Calculated properties

- TiCo2NiSi5 in Imm2, neutral boron at an interstitial site (B_i), supercell size: 36 atoms: PBEsol density of states N(E) averaged over approximately E_F ± 0.4 eV 0.371 states/eV per atom
- Co2ZrSi2(100) surface in I4/mmm, 5.6 Å thin film: PW91 E_vac − E_F 4.50 eV
- Cu2Sb-type manganese aluminum germanide: r2SCAN density of states N(E) averaged over approximately E_F ± 0.2 eV 0.340 states/eV per atom, near-E_F spin polarization 38.76 %, largest single-site spin moment (m_max) 2.399 μ_B [experimental value: ordered moment 1.4 μB (powder, for Mn, neutron diffraction)]
- WGe(001) surface in P2_13, 7.5 Å thin film: r2SCAN surface formation energy 1.80 J/m²
- zincite (zinc(II) oxide), nitrogen substituting for oxygen (NO), 1 of 18 replaced: PBE net spin magnetic moment per cell 0.997 μ_B, largest single-site spin moment (m_max) 0.292 μ_B
- In3Ga3P5As in Cm: r2SCAN (remark: doubtful: it includes the strain energy of another functional's geometry) enthalpy of formation -0.41 eV atom⁻¹
- ScHf2Zr2AlN2 in P3m1: PBEsol enthalpy of formation -1.08 eV atom⁻¹
- lanthanum yttriate(11-20) surface in P3m1, 5.7 Å thin film: PBE (remark: doubtful: it includes the strain energy of another functional's geometry) surface formation energy 1.14 J/m²
- CsOs2O6 in I41/amd, neutral Cs vacancy, 36-atom cell, from the pure elements: PET-MAD-S 1.6 (machine-learned potential) defect formation energy 3.66 eV
- CaPt5 in P6/mmm, zirconium substituting for calcium (ZrCa), 1 of 6 replaced: PBEsol density of states N(E) averaged over approximately E_F ± 0.4 eV 0.672 states/eV per atom
- wurtzite CdS in P63mc: HSE06@PBE calculated widest band gap in the vicinity of the Fermi level 2.144 eV, calculated HOMO-LUMO energy gap ΔE_HL 2.144 eV [experimental value: band gap 2.42 eV]
- Li16Nb2N8O in R-3, neutral vacancy on the lithium sublattice (VLi) (next to 6 Li and 4 N), supercell size: 27 atoms: HSE06 calculated widest band gap in the vicinity of the Fermi level 3.745 eV, calculated HOMO-LUMO energy gap ΔE_HL 0.000 eV, net spin magnetic moment per cell 1 μ_B, largest single-site spin moment (m_max) 0.206 μ_B